Within r2SCAN, triclinic ScMgP8 (space group P-1) is found to have a net spin moment of 0.0 μB/atom.
As measured, GaSe (hexagonal, layered) has a density of 5.03 g/cm³. hexagonal GaSe (gallium selenide) (space group P-6m2) was studied in r2SCAN, where its D_calc equals 4.80 g/cm^3, its decomposition energy (negative if stable) equals -95 meV/atom and its atomisation energy per atom equals 3.38 eV/atom.
Within r²SCAN+rVV10, hexagonal ZrNiGa (space group P-62m) is found to have a D_calc of 7.89 g/cm^3, a decomposition energy (negative if stable) of -48 meV/atom, an atomisation energy per atom of 5.34 eV/atom and a DOS at EF of 0.29 per eV per atom.
tetragonal TaBO4 (tantalum borate) (space group I41/amd) was studied in r2SCAN, where its total (electronic + ionic) dielectric constant equals 14.
Within an independent-particle absorption spectrum (r²SCAN+D4, shifted to HSE06's gap), monoclinic Cd3Ti4S8Cl6 (space group C2/m) is found to have an IPA optical dielectric constant of 7.40, a static birefringence Δn (IPA) of 0.506, an independent-particle refractive index in the long-wavelength limit of 2.72 and a theoretical energy of the absorption threshold above the fundamental gap of 0.43 eV.
Within HSE06, orthorhombic Na2InBr3 (space group Immm) is found to have a theoretical bandgap energy of 3.0 eV.
PbAlF5 (space group P21/m) was studied in HSE06, where its theoretical bandgap energy equals 7.0 eV.
Within HSE06, trigonal BaAgHTe (space group P3m1) is found to have a volume per atom of 25 Å^3/atom.
In the lab, NiO (Fm-3m) shows a linear thermal expansion coefficient of 14 10⁻⁶/K. In the lab, NiO (trigonal, R-3m) shows a Grüneisen parameter of 1.391 (single crystal, 296 K, ultrasonic pulse). Within a learned potential, quasi-harmonic to first order, on a structure that the potential relaxed and DFT didn't, rock salt nickel oxide is found to have an orientationally averaged coefficient of linear thermal expansion α at 300 K from a machine-learned interatomic potential of 9.4 ppm/K, a MLIP-predicted mean CLTE, 300 K to 1000 K of 11.1 ppm/K, a MLIP-predicted mode-averaged Gruneisen parameter at T = 300 K of 1.61, a (∂P/∂T)_V at 300 K from a machine-learned interatomic potential of 5.94 MPa/K, a linear thermal expansion coefficient along the a axis at 300 K from a machine-learning potential of 9.4 ppm/K and a coefficient of thermal expansion in the b direction at 300 K calculated with a machine learning interatomic potential of 9.4 ppm/K.
Within r²SCAN+rVV10, from the optical spectrum, monoclinic Hf3TiN2Cl4 (space group Pm) is found to have a Drude plasma frequency of 3.78 eV.
Within r2SCAN, orthorhombic LaB2N3 (space group Fdd2) is found to have a D_calc of 4.40 g/cm^3 and an atomisation energy per atom of 6.37 eV/atom.
Within r2SCAN, BaCdTi2O6 (space group R3) is found to have a D_calc of 5.99 g/cm^3, a decomposition energy (negative if stable) of 66 meV/atom and an atomisation energy per atom of 5.86 eV/atom.
YCrB4-type YbAlB4 was studied in r2SCAN, where its formation energy per atom equals -0.5 eV/atom.
Experimentally, Bi2Te2Se (R-3m) has a formation enthalpy of -102 kJ/mol (at 298 K, by electromotive force measurements). Within rev-vdW-DF2, trigonal Bi2Te2Se (space group P-3m1) is found to have a formation energy per atom of -0.3 eV/atom.
rhombohedral ZrVO3(PO4) (space group R-3) was studied in r²SCAN, of the electrons alone, at long wavelengths, where its index of refraction equals 1.774 and its linear birefringence equals 0.003.
Within r2SCAN, tetragonal TaNbSn (space group I4mm) is found to have a formation energy per atom of -0.1 eV/atom.
Within r2SCAN, Sc4SnN3 (space group P3m1) is found to have a formation energy per atom of -1.8 eV/atom.
hexagonal Na2O2 (sodium peroxide) (space group P-62m) was studied in r²SCAN+rVV10, where its minimum optical vibrational frequency equals 169 cm⁻¹, its highest zone-centre phonon wavenumber with the longitudinal-optical (LO) correction equals 866 cm⁻¹ and its frequency ω for in-phase motion of sodium and its periodic copies equals 238 cm⁻¹.
Measurements on NaSbO3 (ilmenite, R-3) find a band gap of 3.6 eV. Within HSE06, rhombohedral NaSbO3 (sodium antimonate) (space group R-3c) is found to have a theoretical bandgap energy of 2.8 eV.
Within r2SCAN, orthorhombic Ca3SnH2 (space group Cmcm) is found to have a D_calc of 3.04 g/cm^3, a decomposition energy (negative if stable) of -30 meV/atom and an atomisation energy per atom of 3.11 eV/atom.
Within r2SCAN, tetragonal Ra2SrBr6 (space group I4/mmm) is found to have an optical permittivity ε_opt of 3.07.
Within HSE06, rhombohedral RhF3 (rhodium trifluoride) (space group R-3c) is found to have a theoretical bandgap energy of 3.1 eV.
The point defect Li_i in trigonal ScHfI6 (space group P-31m) was studied in r²SCAN+rVV10, where its Eb of one added Li atom equals 0.89 eV, its intercalation voltage for one added Li atom equals 0.89 V, its volume change on inserting one Li atom equals -1.9 Å3 and its change in the cell's net magnetic moment due to a single lithium interstitial equals 0.00 μ_B.
As measured, KZn(CO3)F (P-6c2) has a volume of 13.02 Å³/atom (293 K, diffraction). KZn(CO3)F (space group P-6c2) was studied in r2SCAN, where its volume per atom equals 13 Å^3/atom.